MACE-MPA-0 (machine-learned potential) gives VSbO5 (Pm, no. 6) a volume of 13 Å³ per atom.

DFT (PBE) predicts that ordered InAl0.5Ga0.5O3 (R3, no. 146) has a volume of 11 Å³ per atom.

SCAN gives ordered AlSb0.5As0.5 (P-4m2, no. 115) a volume of 26 Å³ per atom.

PBE+D3(BJ) predicts that Sb2S3 (Pnma, no. 62) has a volume of 23 Å³ per atom. When Sb2S3 (Pnma) is measured, the volume is 24.25 Å³/atom (diffraction).

PET-OMat-S+D3(BJ) (machine-learned potential) gives SnSSe (Cm, no. 8) a volume of 24 Å³ per atom.

DFT (PBE) gives AgAlSSe (Cc) a volume of 23 Å³ per atom.

DFT (PBE) predicts that Pt6GeSi5 (Pm, no. 6) has a volume of 15 Å³ per atom.

DFT (PBEsol) gives zinc-blende Si0.5Ge0.5 (F-43m, no. 216) a volume of 21 Å³ per atom.

DFT (PBE) gives FeB (Cmcm, no. 63) a volume of 8 Å³ per atom. In the lab, FeB (Pnma) shows a volume of 8.23 Å³/atom (300 K, diffraction).

MACE-MPA-0 (machine-learned potential) predicts that Y3TaO7 (Cmcm, no. 63) has a volume of 13 Å³ per atom. When Y3TaO7 (C2221) is measured, the volume is 13.17 Å³/atom (diffraction).

DFT (PBEsol) predicts that Na3PS2Se2 (P2_1, no. 4) has a volume of 22 Å³ per atom.

PET-OMAD-S (machine-learned potential) predicts that hcp Ag (P6_3/mmc, no. 194) has a volume of 17 Å³ per atom. Measurements on it find a volume of 17.81 Å³/atom (diffraction).